Computed values

We ran GGA-PBE on the (1 1 0) surface plane of Th2Zn (I4/mcm) and found that its surface energy is 1.27 J/m².
When thallium hexafluoroaluminate (I4/m) is calculated with HSE, the computed band gap is 4.51 eV.
When Hf4Ge5Sb3 (P4mm) is calculated with r²SCAN, the magnetic moment is 0.00 μB per atom.
When AlSb, doped with 10^17.5 cm⁻³ Zn, grown at 400 °C with anion share 0.27 and 10^−1 bar of hydrogen, annealed at 400 °C is calculated with VASP (PBEsol with hybrid band edges), the log10 of the holes per cm³ is 17.43, the log10 of the compensating charge per cm³ is 12.2 and the supersaturation is -0.241 eV.
We ran G0W0 from r2SCAN on rhombohedral yttrium oxide chloride and found that its computed band gap by G0W0 is 6.74 eV.
We ran r2SCAN+rVV10 on Na3LiSi2O6 (P21) and found that its formation energy is -2.62 eV per atom.
When MoGa4 (Im-3m) is calculated with r²SCAN, the formation energy is -0.17 eV per atom.
We ran our DFT code (PBEsol) on SiC: 4H-SiC with 2 C, 1 F and 1 N added, in charge state +1, structure bc7b53 and found that its energy from the start is -5.47 eV.
We ran r²SCAN on a hydrogen interstitial defect (H_{i}) in Li3Ir4Ga8 (Pm-3m) and found that its binding energy of one added H atom is -0.46 eV, its volume that one added H atom takes up is 7.4 Å³ and its change of the cell's net moment with one H atom added is 0.00 μB.
When calcium nickel nitride (P42/mmc) is calculated with r2SCAN+rVV10, the formation energy is -0.79 eV per atom.
Experiment gives BaZnCl4 (Pbcn) a volume of 28.37 Å³/atom (diffraction). We ran r²SCAN on BaZnCl4 (Pnna) and found that its volume is 28.8 Å³ per atom.
We ran HSE06 defect energies with mass action on WS2, doped with 10^20.46 cm⁻³ Ta, grown at 900 °C with anion share 0.45 and found that its log10 of the holes per cm³ is 20.46, its log10 of the solubility per cm³ is 20.60 and its supersaturation is -0.0921 eV.
We ran r²SCAN on the (11-20) surface plane of Ra2Pt2H (P-6m2) and found that its surface energy is 0.55 J/m².
We ran LDA on LaIr2Ga2 (P4/nmm) and found that its density is 12.15 g/cm³ and its states at Fermi level is 0.43 per eV per atom.
When CrB-type ThPt is calculated with r2SCAN+rVV10, the volume is 24.4 Å³ per atom.
We ran VASP (PBE, rigid bands) on H|Si2|Br at −1.5% strain with 20×10¹² holes per cm² and found that its Stark shift of the gap is -38 meV, its gate voltage is -1.46 V and its capacitance-equivalent thickness is 1.67 nm.
When Os3IrB4 (Amm2) (pH: 7) is calculated with a Pourbaix diagram (r2SCAN, with tabulated energies of ions and oxides), the driving force to decompose in water at pH 7 and 0 V is 1.27 eV per atom, the share of its atoms other than O and H that dissolve or leave as gas at pH 7 and 0 V is 50 % and the volume of the solids with oxygen that it turns into at pH 7 and 0 V, over its own is 0.0.
We ran r²SCAN on LaTc2B2 (Fddd) and found that its formation energy is -0.32 eV per atom.
We ran r²SCAN on Ca3Mg2Sb2Te2 (R-3m) and found that its electronic permittivity by r2SCAN is 7.23.
We ran r²SCAN on the (30-31) surface plane of La3Mg3Ni2Zn (P-62m) (spin-paired calculation) and found that its surface energy is 0.98 J/m².
We ran r²SCAN on MgHgGeS4 (I-4) and found that its computed least direct gap is 2.03 eV.
We ran r²SCAN on Li3La2P3 (R-3m) and found that its volume is 20.4 Å³ per atom.
We ran the study of adsorption in HSE06+D4 (starting from r2SCAN+rVV10's structures) on the (0 0 1) surface plane of InTiSBr5 (P-1) and found that its adsorption energy of H by HSE06+D4 is -0.12 eV.
We ran HSE06+D3 on ThNBr (P4/nmm) and found that its formation energy is -2.19 eV per atom.